| Compound | Symmetry | System | Functional | Remark | Result | experimental value |
|---|---|---|---|---|---|---|
| Pb4SSeTe2 | C2/m | - | PET-OMat-S (machine-learned potential) | - | softest optical mode frequency at q = 0 (negative if unstable) 16.16 cm-1 | - |
| pyrite-type magnesium ditelluride | - | -0.75% biaxial strain parallel to (111) | PBE | without LO-TO splitting | highest optical phonon frequency at Γ 217 cm-1 | - |
| epsilon-InSe | P-6m2 | - | GW (G₀W₀@PBEsol) | - | computed energy band gap 0.8 eV | band gap 1.31 eV (4 K, near-band-edge photoluminescence peak) |
| V₂Nb₂Ta₂C₅N | Pm | -1% biaxial strain parallel to (001) | PBEsol | - | atomic volume 11 A^3/atom | - |
| CuSr₂O₄ | I4/mmm | - | PET-OMat-S (machine-learned potential) | - | atomic volume 13 A^3/atom | - |
| AlGa₂NAs₂ | Pm | - | MACE-MPA-0 (machine-learned potential) | without LO-TO splitting | highest optical phonon frequency at Γ 460 cm-1 | - |
| Ti₃HfO₈ | C2/m | +0.8% strain applied along the [001] axis | PBE | - | atomic volume 11 A^3/atom | - |
| Al₆GaN₇ | R3m | +3% biaxial strain parallel to (0001) | LDA | - | average electron effective mass 0.38 m0 | - |
| BiCl3 | - | sheet | PET-OMat-S (machine-learned potential) | - | softest optical mode frequency at q = 0 (negative if unstable) 40.31 cm-1 | - |
| ilmenite-type manganese metatitanate | - | -1% strain applied along the [0001] axis | PW91 | - | maximum local spin moment 4.208 μ_B | unstrained MnTiO3 (R-3): ordered moment 4.55 μB (for Mn, at 4.2 K, by neutron diffraction) |
| Al₃PAsSb | P3m1 | - | PBEsol+D3(BJ) | - | harmonic mean of the directional hole effective masses 0.254 m0 | - |
| Zr₃HfO₈ | Pmmm | - | MACE-MPA-0 (machine-learned potential) | - | atomic volume 11 A^3/atom | - |
| ScAgGe | P-62m | - | LDA | - | heat of formation -0.7 eV/atom | - |
| MoWSe₄ | P-3m1 | - | HSE06@PBE | - | computed energy band gap 1.2 eV | Mo0.5W0.5Se2 (monolayer, P63/mmc): optical gap 1.57 eV (monolayer, 300 K, photoluminescence) |
| FeMn₁₂Sr | Fm-3c | - | PBE | - | maximum local spin moment 0.010 μ_B | - |
| cubic perovskite lead metastannate | - | - | PBEsol | doubtful; without LO-TO splitting | highest optical phonon frequency at Γ 677 cm-1 | - |
| barium hafnium sulfide | P3m1 | - | PBEsol | without LO-TO splitting | highest optical phonon frequency at Γ 367 cm-1 | - |
| Mn₂In₂Cs₂O₇ | P-31m | - | r2SCAN | - | maximum local spin moment 3.880 μ_B | - |
| Cu₂CoRu | Fm-3m | - | PBE | - | atomic volume 12 A^3/atom | - |
| As₂STe₂ | R3m | lattice parameters set to Sb₂STe₂ values | PBE+D3(BJ) | - | harmonic mean of the directional hole effective masses 0.392 m0 | - |
| NiN | F-43m | - | PET-OMat-S (machine-learned potential) | - | longitudinal wave velocity of the polycrystalline aggregate 6.219 km s⁻¹; vt (polycrystal) 1.745 km s⁻¹; θD^el 274.6 K | - |
| scandium orthoniobate | Pmc2₁ | - | PBE | doubtful | harmonic mean of the directional hole effective masses 3.810 m0 | - |
| SiGe | Pmna | - | PBE | - | lattice parameter along the a axis 3.971 Å; length of lattice vector b 7.949 Å; c 5.598 Å; ρ 3.786 g/cm³; average nearest-neighbor distance 2.404 Å; distance from germanium to the closest atom in its first coordination shell 2.432 Å | - |
| SnSSe | - | two-dimensional structure, +2.4% uniaxial strain along the shortest lattice vector, other dimensions fixed | HSE06@PBE | - | computed minimum direct band gap 2.147 eV | - |
| A15 Nb3Si | Pm-3n | - | PBE | - | atomic volume 17 A^3/atom | Nb3Si (Pm-3m): volume 18.79 Å³/atom (diffraction) |
| Ti₂CaBaO₆ | P4/mmm | - | LDA | - | heat of formation -3.5 eV/atom | - |
| InCdScO₄ | R3m | -1% biaxial strain parallel to (11-20) | PET-OMAD-S (machine-learned potential) | - | energy relative to the unstrained structure 1.398 meV per atom; average in-plane stress (σxx + σyy)/2 (tensile > 0) -1.603 GPa | - |
| GeBi₃SbTe₇ | P3m1 | - | LDA | doubtful: the gap is so narrow that the bands may be inverted | average electron effective mass 0.11 m0 | - |
| Sn₄S₅Se₃ | Cm | -0.8% strain applied along the [100] axis | PBEsol | - | lattice parameter along the a axis 12.66 Å; length of lattice vector b 7.572 Å; c 7.373 Å; ρ 4.972 g/cm³; average nearest-neighbor distance 2.605 Å; distance from tin to the closest atom in its first coordination shell 2.572 Å | - |
| In2SeS | - | sheet, +4.8% uniaxial strain along a shortest lattice vector, other dimensions held | HSE06@PBE | - | computed energy band gap 1.8 eV | - |
| Co₂PCl | R3m | 1 GPa | rev-vdW-DF2 | - | atomic volume 16 A^3/atom | - |
| InBAsBi | R3m | - | PBE+D3(BJ) | - | N(E) within ~0.2 eV of EF 0.060 states/eV per atom | - |